{"compound": "niobium tungsten oxide (NbWO5)", "space_group": "Amm2, No. 38", "method": "PBEsol", "ΔEf [eV per atom]": -2.42}
{"compound": "LaNi3 intermetallic", "space_group": "R-3m, No. 166", "system": "(0001) in-plane biaxial strain of -1%", "method": "PBEsol", "a-axis length [Å]": 4.917, "unit-cell parameter c [Å]": 24.86, "mass density [g/cm³]": 9.046, "mean nearest-neighbour distance [Å]": 2.550, "minimum first-shell distance around La [Å]": 2.839, "first-shell La bond distance (max.) [Å]": 3.425, "experiment": "unstrained LaNi3 (hexagonal, R-3m): a = 5.083, c = 25.09 Å"}
{"compound": "ordered W0.5Mo0.5PI", "space_group": "P-6m2, No. 187", "method": "PBE", "DOS near EF (about ±0.2 eV) [states/eV per atom]": 0.628}
{"compound": "WReS2Te2", "space_group": "Pmn21", "method": "r2SCAN+D3(BJ)", "average volume per atom [Å^3/atom]": 21.6}
{"compound": "SnGeO4", "space_group": "Cmmm", "method": "rigid-ion Morse (force field)", "G_Hill [GPa]": 136.7, "isotropic Young's modulus in the Voigt–Reuss–Hill (VRH) scheme [GPa]": 346.2, "Voigt-Reuss-Hill Poisson ratio ν_VRH": 0.267, "polycrystalline P-wave velocity [km s⁻¹]": 8.040, "speed of sound (shear waves, polycrystal) [km s⁻¹]": 4.535, "Debye temperature from elastic constants [K]": 683.0}
{"compound": "hcp Ni", "space_group": "P63/mmc, No. 194", "system": "without spin polarization", "method": "r2SCAN", "remark": "doubtful", "DOS near EF (about ±0.4 eV) [states/eV per atom]": 2.248}
{"compound": "CoFe intermetallic", "space_group": "R-3m, No. 166", "system": "in the unit cell of PtFe", "method": "PBEsol", "net magnetic moment μ [μB/atom]": 2.25, "experiment": "unstrained CoFe (phase not stated): saturation moment per atom 2.4 μB (293 K)"}
{"compound": "alpha-PbO2-type H2Mg", "method": "PBE", "lowest ω_opt(Γ) (< 0 if imaginary) [cm⁻¹]": 177.9, "relative permittivity εr (electronic contribution, averaged over directions)": 4.020, "zero-frequency electronic refractive index (directional average)": 2.005, "experiment": "H2Mg (P42/mnm): refractive index 1.96 (at 589 nm, greatest principal value)"}
{"compound": "RuNi2Pb intermetallic", "space_group": "Fm-3m, No. 225", "method": "PBEsol", "average volume per atom [Å^3/atom]": 14.0}
{"compound": "Y3TlZnP4", "space_group": "P-43m", "method": "SevenNet-0 (machine-learned potential)", "remark": "without LO-TO splitting", "top zone-centre optical mode [cm⁻¹]": 292}
{"compound": "Ag", "method": "SCAN", "DOS near EF (about ±0.2 eV) [states/eV per atom]": 0.254, "average vF [10⁵ m/s]": 14.78, "G_Hill [GPa]": 31.92, "isotropic Young's modulus in the Voigt–Reuss–Hill (VRH) scheme [GPa]": 87.42, "elastic stiffness c11 [GPa]": 138.2, "elastic stiffness c12 [GPa]": 98.53, "experiment": "shear modulus 27 GPa (isotropic), Young's modulus 82.5 GPa (293 K, isotropic value from measured elastic constants), C11 124 GPa (single crystal, 300 K), C12 93.7 GPa (single crystal, 300 K, adiabatic)"}
{"compound": "hafnium molybdenum nitride (HfMoN2)", "space_group": "P-6m2, No. 187", "system": "(0001) in-plane biaxial strain of -0.75%", "method": "PBEsol", "average volume per atom [Å^3/atom]": 10.5}